First-principles data

Formula & Symmetry & System & Theory & Remark & Volume [Å³/atom] & observed \\
\hline
In2AlGaSb3As & Cm & - & DFT-PBEsol & - & 30.0 & - \\
α-zinc sulfate & - & uniaxially strained by -0.8% along [010] & DFT-PBEsol & doubtful: the cell may not be fully relaxed & 11.4 & unstrained ZnSO4 (Pnma): volume 11.55 Å³/atom (diffraction) \\
alpha-scandium & - & at a pressure of 4.5 GPa & DFT-PBE & - & 22.9 & Sc (P63/mmc) at ambient pressure: volume 24.97 Å³/atom (diffraction) \\
ZrTi3Si2Ge2 & Pm & biaxially strained by -0.5% in the (001) plane & DFT-PBEsol & - & 15.7 & - \\
RuRhPtNi & Pmmm & - & DFT-PBEsol & - & 13.2 & - \\
Al4PAs3 & Amm2 & - & DFT (LDA) & - & 21.8 & - \\
Ba2LaTaO6 & C2/m & +2% biaxial strain in the (001) plane & PET-MAD-S 1.6 (machine-learned potential) & - & 16.5 & - \\
vacancy-ordered double perovskite Cs2SnCl6 & Fm-3m & at 2 GPa & SCAN & - & 28.1 & Cs2SnCl6 (Fm-3m) at ambient pressure: volume 30.97 Å³/atom (diffraction) \\
In2Ga2AlAs5 & R3m & - & PET-OMat-S (machine-learned potential) & - & 26.1 & - \\
HfZrV4N6 & C2/m & - & PET-OMat-S (machine-learned potential) & - & 10.0 & - \\
erbium arsenide & F-43m & - & DFT-PBE & - & 34.0 & ErAs (Fm-3m): volume 23.54 Å³/atom (diffraction) \\
ordered Al0.5Ga0.5P & P-4m2 & - & DFT (LDA) & - & 20.1 & - \\
W2MoO9 & Cmmm & - & DFT-PBE & - & 15.2 & - \\
Cd2ZnSSe2 & Cm & - & MACE-MPA-0 (machine-learned potential) & - & 26.6 & - \\
ordered Si0.5Sn0.25Ge0.25 & P31m & - & DFT-r2SCAN & - & 24.1 & - \\
B3PAsSb & P3m1 & - & PET-OMAD-S (machine-learned potential) & - & 14.3 & - \\
PtCuAl4 & I422 & - & DFT (LDA) & - & 15.0 & - \\
lithium aluminate & Cmmm & - & PBEsol+D3(BJ) & - & 10.4 & LiAlO2 (P41212): volume 10.43 Å³/atom (345 K, diffraction) \\
sodium arsenide & P63/mmc & - & DFT (LDA) & - & 23.4 & volume 25.17 Å³/atom (diffraction) \\
AlTaO4 & Cmmm & +1% biaxial strain in the (100) plane & DFT (LDA) & - & 10.3 & unstrained AlTaO4 (C2/m): volume 11.73 Å³/atom (diffraction) \\
BaSnO2S & P4/mmm & - & MACE-MPA-0 (machine-learned potential) & - & 18.6 & - \\
GeSSe & P-3m1 & - & PBE+D3(BJ) & - & 20.7 & - \\
ZnSnO2 & P4/nmm & at a pressure of 16 GPa & DFT (LDA) & - & 12.3 & - \\
HgMnS2 & Cm & - & DFT-PBEsol & - & 22.5 & - \\